GGA-PBE gives CCr2 in P-3m1 a volume of 10 Å³/atom.
PET-MAD-S 1.6 (machine-learned potential) gives GeCSi6 in Cm (-1.2% biaxial strain in the (100) plane) a volume of 18 Å³/atom.
GGA-PBEsol gives ZrS2 in P21/c (+1.2% biaxial strain in the (001) plane) a volume of 20 Å³/atom.
GGA-PBEsol predicts that LuAuSn in P63mc (at 4.5 GPa) has a volume of 21 Å³/atom. Experiment gives LuAuSn (F-43m) at ambient pressure a volume of 23.58 Å³/atom (diffraction).
GGA-PBE gives ZrTi₃NbN₅ in I4mm, tetragonal (under biaxial strain of -1.5% in the (001) plane) a volume of 10 Å³/atom.
SevenNet-l3i5 (machine-learned potential) predicts that HfV₂O₆ in C222, orthorhombic (under biaxial strain of -1% in the (100) plane) has a volume of 21 Å³/atom.
GGA-PBEsol predicts that Co₃Cu₃Sb₂ in P4mm, tetragonal has a volume of 13 Å³/atom.
PET-OMAD-S+D3(BJ) (machine-learned potential) gives SrTiO₃ in P4/mbm, tetragonal (under biaxial strain of -0.8% in the (110) plane) a volume of 11 Å³/atom. When unstrained SrTiO3 (Pm-3m) is measured, the volume is 11.91 Å³/atom (diffraction).
SevenNet-l3i5 (machine-learned potential) gives Mg₄SnZnO₆ in P2/m, monoclinic a volume of 11 Å³/atom.
DFT-LDA predicts that Y₃In₅N₈ in Cmm2, orthorhombic (under biaxial strain of -1.2% in the (001) plane) has a volume of 13 Å³/atom.
RPBE predicts that BaSr₂O₃ in P3̄m1, trigonal (uniaxial strain ∥ [0001]: -3%) has a volume of 19 Å³/atom.
MACE-MPA-0 (machine-learned potential) predicts that HfTi₃O₈ in Cm, monoclinic (under biaxial strain of +1.2% in the (001) plane) has a volume of 13 Å³/atom.
PET-OMAD-S (machine-learned potential) predicts that LaAl₂B in P6₂22, hexagonal (uniaxial strain ∥ [112̄0]: -1%) has a volume of 18 Å³/atom.
MACE-MPA-0+D3(BJ) (machine-learned potential) gives Ag₂InAlO₄ in P6̄m2, hexagonal a volume of 13 Å³/atom.
r²SCAN predicts that ZrW₂TiSi₄ in Pmm2, orthorhombic (under an applied pressure of 16 GPa) has a volume of 14 Å³/atom.
optB88-vdW gives rock-salt InN in Fm-3m a volume of 13 Å³/atom. In the lab, InN (P63mc) shows a volume of 15.39 Å³/atom (diffraction).